| crystal | symmetry | system | experimental value | functional | remark | result |
|---|---|---|---|---|---|---|
| HfSnS4 | P-4m2 | - | - | LDA | - | enthalpy of formation -1.0 eV/atom |
| tantalum tungsten nitride TaWN2 | Pmm2, #25 | +3% biaxial strain in the (100) plane, other dimensions held | - | r²SCAN | - | DOS near EF (about ±0.2 eV) 0.419 states/eV per atom; mean Fermi velocity ⟨vF⟩ 4.719 10⁵ m/s |
| C | - | sheet | - | r²SCAN | without LO-TO splitting | highest-frequency Γ mode without LO–TO splitting 1603 cm^-1 |
| Y3Si6N11 | P4bm, #100 | -1% biaxial strain in the (001) plane | - | GGA-PBEsol | - | unit-cell edge length a 9.790 Å; c lattice constant 4.864 Å; ρ_calc 4.198 g/cm³; mean nearest-neighbor separation 1.807 Å; d_min(Si–first shell) 1.670 Å; longest Si bond length in the first coordination shell 1.749 Å |
| intermetallic TiW4 | Fmmm, #69 | - | - | WC | - | DOS near EF (about ±0.2 eV) 0.685 states/eV per atom |
| monoclinic TaTe2 | C2/m, #12 | -1.5% biaxial strain in the (001) plane, other dimensions held | - | LDA+SOC | - | DOS near EF (about ±0.2 eV) 0.381 states/eV per atom |
| Hf2Si4C5 | R-3m | - | - | optB88-vdW | doubtful: it includes the strain energy of another functional's geometry | enthalpy of formation -0.2 eV/atom |
| face-centered cubic Pd | - | - | shear modulus 43.6 GPa (fcc), Young's modulus 117 GPa (cold worked) | PET-OMAD-S (machine-learned potential) | - | Voigt–Reuss–Hill shear modulus 32.33 GPa; E_VRH 92.18 GPa; energy with respect to the hexagonal close-packed structure -27.82 meV atom⁻¹ |
| rhodium telluride Rh3Te8 | R-3, #148 | -2.25% uniaxial strain along [1-100] | - | GGA-PBEsol | - | average volume per atom 24 Å³/atom |
| calcium zinc oxide CaZn3O4 | Amm2, #38 | - | - | rSCAN | - | mh* (harmonic average over directions) 0.822 mₑ |
| copper nickel selenide CuNiSe2 | P3m1, #156 | +2% biaxial strain in the (0001) plane | - | GGA-PBEsol | - | DOS near EF (about ±0.4 eV) 0.569 states/eV per atom; E_strain 7.063 meV atom⁻¹; average in-plane stress (tensile positive) 3.275 GPa |
| iron cobalt oxide Fe3Co2O5 | R-3m, #166 | - | - | PET-OMat-S (machine-learned potential) | doubtful: it relaxed to a cell whose proportions differ from the given one's by over 8% | lowest optical phonon frequency at Γ (imaginary shown as negative) -111.9 cm^-1 |
| ZrSnSe3Te | - | sheet | - | r²SCAN | - | computed electronic band gap 0.0 eV |
| B2 CdLu | - | - | - | r²SCAN | - | computed electronic band gap 0.0 eV |
| intermetallic Au3Mg | Pm-3m, #221 | - | - | GGA-PBEsol | - | DOS near EF (about ±0.2 eV) 0.318 states/eV per atom; mean Fermi velocity ⟨vF⟩ 10.32 10⁵ m/s; Voigt–Reuss–Hill shear modulus 29.35 GPa; E_VRH 82.11 GPa; elastic constant C11 160.7 GPa; elastic constant C12 122.2 GPa |
| diamond cubic Si | - | - | volume 20.02 Å³/atom (298 K, diffraction) | r²SCAN | - | average volume per atom 20 Å³/atom |